Computed values

[r²SCAN] AlGa3P3N (space group R3m): conduction-band effective mass = 0.22 m_e
[r²SCAN] Sc5InAlN7 (space group Cm, monoclinic): average volume per atom = 11.2 Å3/atom
[GGA-PBE] NbTi3Si4 (space group Pmmm, orthorhombic), biaxially strained by +1.5% in the (100) plane: average volume per atom = 15.2 Å3/atom
[optB88-vdW] SnSi4C5 (space group P3m1, trigonal) (remark: doubtful: it includes the strain energy of another functional's geometry): enthalpy of formation = 0.08 eV per atom
[GGA-PBE] enargite Cu3AsS4, biaxially strained by +1.5% in the (001) plane: average volume per atom = 19.1 Å3/atom [lab value: unstrained Cu3AsS4 (Pmn21): volume 18.27 Å³/atom (diffraction)]
[r²SCAN] orthorhombic MgSiN2, +2.4% uniaxial strain parallel to [010]: average volume per atom = 10.7 Å3/atom
[GGA-PBEsol] Ag3Au3Sn2 (space group Pm, monoclinic): average distance from the Au site to its 12 nearest neighbors = 2.957 Å
[GGA-PBEsol] In2AlAs3 (space group I-4m2, tetragonal): calculated direct band gap = 0.246 eV